PBEsol run on zinc-blende CdS finished: lattice constant a = 5.835 Å, density = 4.831 g/cm³, mean distance to the nearest neighbour = 2.526 Å, shortest distance from Cd to its first shell of neighbours = 2.526 Å, longest distance from Cd to its first shell of neighbours = 2.526 Å; vs observed: a = 5.825 Å (zincblende, 298 K), density 4.82 g/cm³ (cubic)
PBEsol run on tetragonal AlRu2Nb (P4/mmm, No. 123) finished: lattice constant a = 3.084 Å, lattice constant c = 6.046 Å, density = 9.299 g/cm³, mean distance to the nearest neighbour = 2.644 Å
PBEsol run on YNi2B2C (I4/mmm) finished: lattice constant a = 3.502 Å, lattice constant c = 10.32 Å, density = 6.292 g/cm³, mean distance to the nearest neighbour = 1.847 Å, shortest distance from C to its first shell of neighbours = 1.493 Å, longest distance from C to its first shell of neighbours = 1.493 Å; vs observed: a = 3.53, c = 10.57 Å (body-centered tetragonal, single crystal, x-ray diffraction)
PBEsol run on OsO2 (P42/mnm), -1.5% biaxial strain in the (110) plane finished: lattice constant a = 4.439 Å, lattice constant c = 3.133 Å, density = 11.96 g/cm³, mean distance to the nearest neighbour = 1.932 Å, shortest distance from Os to its first shell of neighbours = 1.915 Å, longest distance from Os to its first shell of neighbours = 1.988 Å; vs observed: unstrained OsO2 (tetragonal, P42/mnm): a = 4.51, c = 3.19 Å, density 11.4 g/cm³ (298 K)
PBEsol run on kotulskite (PdTe) (P6_3/mmc, No. 194) finished: lattice constant a = 4.158 Å, lattice constant c = 5.612 Å, density = 9.248 g/cm³, mean distance to the nearest neighbour = 2.781 Å; vs observed: a = 4.14 Å (NiAs type), density 9.18 g/cm³ (kotulskite, nickeline type)
PBEsol run on trigonal ZnMgSSe (P3m1, No. 156), under biaxial strain of -0.5% in the (0001) plane finished: lattice constant a = 3.948 Å, lattice constant c = 6.596 Å, density = 3.743 g/cm³, mean distance to the nearest neighbour = 2.412 Å, shortest distance from Se to its first shell of neighbours = 2.434 Å, longest distance from Se to its first shell of neighbours = 2.496 Å
PBEsol run on tetragonal AlB2N2P (I-4m2, No. 119), under biaxial strain of +1.2% in the (001) plane finished: lattice constant a = 3.005 Å, lattice constant c = 12.56 Å, density = 3.151 g/cm³, mean distance to the nearest neighbour = 1.778 Å, shortest distance from Al to its first shell of neighbours = 1.871 Å, longest distance from Al to its first shell of neighbours = 1.871 Å
PBEsol run on cubic BiAu2 (Fd-3m, No. 227), pressure: 4 GPa finished: lattice constant a = 7.864 Å, density = 16.47 g/cm³, mean distance to the nearest neighbour = 2.940 Å, shortest distance from Au to its first shell of neighbours = 2.780 Å, longest distance from Au to its first shell of neighbours = 2.780 Å, change in volume = -2.934 %; vs observed: BiAu2 (maldonite (Cu2Mg type), Fd-3m) at ambient pressure: a = 7.958 Å (298 K, X-ray diffraction); BiAu2 (maldonite, Fd-3m) at ambient pressure: density 15.46 g/cm³ (directly measured)
PBEsol run on half-Heusler PdScSb (F-43m, No. 216), pressure: 1.5 GPa finished: lattice constant a = 6.267 Å, density = 7.371 g/cm³, mean distance to the nearest neighbour = 2.714 Å, shortest distance from Sc to its first shell of neighbours = 2.714 Å, longest distance from Sc to its first shell of neighbours = 2.714 Å, change in volume = -1.285 %
r2SCAN run on Si2GeSn (P-4m2), -1.5% biaxial strain in the (001) plane finished: lattice constant a = 4.020 Å, lattice constant c = 5.866 Å, density = 4.335 g/cm³, mean distance to the nearest neighbour = 2.457 Å, shortest distance from Si to its first shell of neighbours = 2.425 Å, longest distance from Si to its first shell of neighbours = 2.555 Å
rev-vdW-DF2 run on orthorhombic BN (Fmm2, No. 42), under biaxial strain of +0.5% in the (010) plane finished: lattice constant a = 2.527 Å, lattice constant b = 6.600 Å, lattice constant c = 4.369 Å, density = 2.262 g/cm³, mean distance to the nearest neighbour = 1.457 Å, shortest distance from N to its first shell of neighbours = 1.457 Å; vs observed: unstrained BN (cubic (c-BN), F-43m): density 3.49 g/cm³
PBEsol run on trigonal AlIn2N3 (P-3m1, No. 164), -1.2% uniaxial strain parallel to [0001] finished: lattice constant a = 3.155 Å, lattice constant c = 7.705 Å, density = 7.465 g/cm³, mean distance to the nearest neighbour = 2.197 Å, shortest distance from N to its first shell of neighbours = 2.119 Å, longest distance from N to its first shell of neighbours = 2.303 Å
PBEsol run on chalcopyrite LiGaTe2 (I-42d) finished: lattice constant a = 6.319 Å, lattice constant c = 11.76 Å, density = 4.693 g/cm³, mean distance to the nearest neighbour = 2.649 Å, mean distance from Ga to its 4 nearest neighbours = 2.623 Å; vs observed: a = 6.338, c = 11.701 Å (chalcopyrite, 300 K, powder XRD)
PBEsol run on rhombohedral Y2C (R-3m, No. 166), under biaxial strain of +1.5% in the (0001) plane finished: lattice constant a = 3.615 Å, lattice constant c = 18.16 Å, density = 4.601 g/cm³, mean distance to the nearest neighbour = 2.473 Å, shortest distance from Y to its first shell of neighbours = 2.473 Å, longest distance from Y to its first shell of neighbours = 2.473 Å; vs observed: unstrained Y2C (anti-CdCl2 type, R-3m): a = 3.617, c = 17.96 Å
PBEsol run on Na3As-type Li3P finished: lattice constant a = 4.201 Å, lattice constant c = 7.505 Å, density = 1.500 g/cm³, mean distance to the nearest neighbour = 2.458 Å; vs observed: a = 4.273 Å (Na3As type), density 1.43 g/cm³ (hexagonal)
PBEsol run on tetragonal GaIn3N4 (P-4m2, No. 115) finished: lattice constant a = 3.429 Å, lattice constant c = 9.792 Å, density = 6.783 g/cm³, mean distance to the nearest neighbour = 2.088 Å
PBEsol run on Pt2Ga3 (P-3m1), +0.75% biaxial strain in the (0001) plane finished: lattice constant a = 4.275 Å, lattice constant c = 5.178 Å, density = 12.14 g/cm³, mean distance to the nearest neighbour = 2.521 Å, shortest distance from Ga to its first shell of neighbours = 2.500 Å, longest distance from Ga to its first shell of neighbours = 3.082 Å; vs observed: unstrained Pt2Ga3 (D5_13, P-3m1): a = 4.22, c = 5.17 Å
PBEsol run on fluoroperovskite CaCsF3, pressure: 6 GPa finished: lattice constant a = 4.364 Å, density = 4.595 g/cm³, mean distance to the nearest neighbour = 2.363 Å, shortest distance from Ca to its first shell of neighbours = 2.182 Å, longest distance from Ca to its first shell of neighbours = 2.182 Å, change in volume = -8.576 %; vs observed: CaCsF3 (perovskite, Pm-3m) at ambient pressure: a = 4.522 Å
PBEsol run on zinc-blende GaP (F-43m) finished: lattice constant a = 5.439 Å, density = 4.157 g/cm³, mean distance to the nearest neighbour = 2.355 Å, shortest distance from P to its first shell of neighbours = 2.355 Å, longest distance from P to its first shell of neighbours = 2.355 Å; vs observed: a = 5.45 Å (zincblende, table headed low temperature), density 4130 kg/m³ (cubic -43m)
PBEsol run on zinc-blende GaAs (F-43m, No. 216), pressure: 8 GPa finished: lattice constant a = 5.490 Å, density = 5.808 g/cm³, mean distance to the nearest neighbour = 2.377 Å, shortest distance from Ga to its first shell of neighbours = 2.377 Å, longest distance from Ga to its first shell of neighbours = 2.377 Å, change in volume = -8.961 %; vs observed: GaAs (F-43m) at ambient pressure: density 5.32 g/cm³ (semi-insulating); GaAs (zincblende, F-43m) at ambient pressure: a = 5.653 Å (table headed low temperature)
PBEsol run on hcp Os finished: lattice constant a = 2.728 Å, lattice constant c = 4.310 Å, density = 22.74 g/cm³, mean distance to the nearest neighbour = 2.669 Å, shortest distance from Os to its first shell of neighbours = 2.669 Å, longest distance from Os to its first shell of neighbours = 2.728 Å; vs observed: a = 2.734, c = 4.32 Å (powder X-ray diffraction), density 22.61 g/cm³ (hexagonal)
PBEsol run on rock-salt BaS (Fm-3m), at 3 GPa finished: lattice constant a = 6.224 Å, density = 4.667 g/cm³, mean distance to the nearest neighbour = 3.112 Å, shortest distance from S to its first shell of neighbours = 3.112 Å, longest distance from S to its first shell of neighbours = 3.112 Å, change in volume = -5.505 %; vs observed: BaS (Fm-3m) at ambient pressure: density 4.25 g/cm³; BaS (NaCl type, Fm-3m) at ambient pressure: a = 6.388 Å (294 K)
PBEsol run on tetragonal GaB2N2P (I-4m2, No. 119), under biaxial strain of +1.2% in the (001) plane finished: lattice constant a = 3.011 Å, lattice constant c = 12.84 Å, density = 4.290 g/cm³, mean distance to the nearest neighbour = 1.785 Å, shortest distance from P to its first shell of neighbours = 1.914 Å, longest distance from P to its first shell of neighbours = 1.914 Å
r2SCAN run on ZrTe (P-6m2), +2.4% uniaxial strain along [0001] finished: lattice constant a = 3.770 Å, lattice constant c = 3.961 Å, density = 7.452 g/cm³, mean distance to the nearest neighbour = 2.943 Å, shortest distance from Te to its first shell of neighbours = 2.943 Å, longest distance from Te to its first shell of neighbours = 2.943 Å; vs observed: unstrained ZrTe (P-6m2): a = 3.763, c = 3.862 Å (diffraction)
PBEsol run on tetragonal MgNaAs (P4/nmm, No. 129), under biaxial strain of -2% in the (001) plane finished: lattice constant a = 4.288 Å, lattice constant c = 7.202 Å, density = 3.065 g/cm³, mean distance to the nearest neighbour = 2.772 Å, shortest distance from Na to its first shell of neighbours = 2.977 Å, longest distance from Na to its first shell of neighbours = 3.595 Å; vs observed: unstrained MgNaAs (P4/nmm): a = 4.422 Å
PBEsol run on rhombohedral Hf2CN (R3m, No. 160) finished: lattice constant a = 3.490 Å, lattice constant c = 16.98 Å, density = 10.66 g/cm³, mean distance to the nearest neighbour = 2.123 Å
PBEsol run on hcp Sc (P6_3/mmc, No. 194) finished: lattice constant a = 3.278 Å, lattice constant c = 5.084 Å, density = 3.156 g/cm³, mean distance to the nearest neighbour = 3.169 Å; vs observed: a = 3.308, c = 5.267 Å (close-packed hexagonal), density 2.99 g/cm³ (hexagonal, 298 K)
PBEsol run on hexagonal MoW2N3 (P-6m2, No. 187) finished: lattice constant a = 2.845 Å, lattice constant c = 8.586 Å, density = 13.96 g/cm³, mean distance to the nearest neighbour = 2.157 Å
PBEsol run on fluorite-type PtGa2 (Fm-3m), at 2 GPa finished: lattice constant a = 5.894 Å, density = 10.85 g/cm³, mean distance to the nearest neighbour = 2.552 Å, shortest distance from Ga to its first shell of neighbours = 2.552 Å, longest distance from Ga to its first shell of neighbours = 2.552 Å, change in volume = -1.443 %; vs observed: PtGa2 (C1 (fluorite or antifluorite type), Fm-3m) at ambient pressure: a = 5.91 Å
r2SCAN run on beta-cristobalite SiO2 (I-42d, No. 122), under biaxial strain of -1.5% in the (110) plane finished: lattice constant a = 4.931 Å, lattice constant c = 7.215 Å, density = 2.275 g/cm³, mean distance to the nearest neighbour = 1.612 Å, shortest distance from O to its first shell of neighbours = 1.612 Å, longest distance from O to its first shell of neighbours = 1.612 Å; vs observed: unstrained SiO2 (phase not stated): density 2.65 g/cm³ (crystalline); unstrained SiO2 (β-cristobalite, I-42d): a = 5.07, c = 7.17 Å
PBEsol run on layered NbLiO2, under biaxial strain of -0.75% in the (0001) plane finished: lattice constant a = 2.870 Å, lattice constant c = 10.42 Å, density = 5.894 g/cm³, mean distance to the nearest neighbour = 2.101 Å, shortest distance from Nb to its first shell of neighbours = 2.120 Å, longest distance from Nb to its first shell of neighbours = 2.120 Å; vs observed: unstrained NbLiO2 (P63/mmc): a = 2.921, c = 10.459 Å (diffraction)
PBEsol run on tetragonal Al2CuNi (P4/mmm, No. 123) finished: lattice constant a = 2.885 Å, lattice constant c = 5.887 Å, density = 5.973 g/cm³, mean distance to the nearest neighbour = 2.497 Å